formula, space group, experiment, functional, bulk modulus B [GPa]
HfGeO₄ (hafnium germanate), I4₁/a, bulk modulus 242 GPa, DFT-r2SCAN, 238
Fe₆Rh₂Pt, P3̄m1, -, DFT-r2SCAN, 201
Sm₂Cu₃O₆, C2/m, -, r²SCAN+U, 161
NaHgSb, F4̄3m, -, r²SCAN+rVV10, 42
Cu3CdO4, Pm-3n, -, r²SCAN+U, 177
Cr₃OsO₆F₂, Immm, -, r²SCAN+rVV10, 225
Ru2Ge, Pnma, -, DFT-r2SCAN, 255
HgAu₂In₄Te₈, P4̄2m, -, DFT-r2SCAN, 22
Nb₃Ru₅B₂, P4/mbm, -, DFT-r2SCAN, 288
Ti₅Co₈Ir₂In₅, I4/m, -, DFT-r2SCAN, 160
Sr₆Pb₂NF, P4/mmm, -, r²SCAN+rVV10, 40
LaAlO₃ (lanthanum aluminum oxide), C2/c, LaAlO3 (R-3c): bulk modulus 195.8 GPa (average of Carpenter et al.'s measured elastic constants), DFT-r2SCAN, 120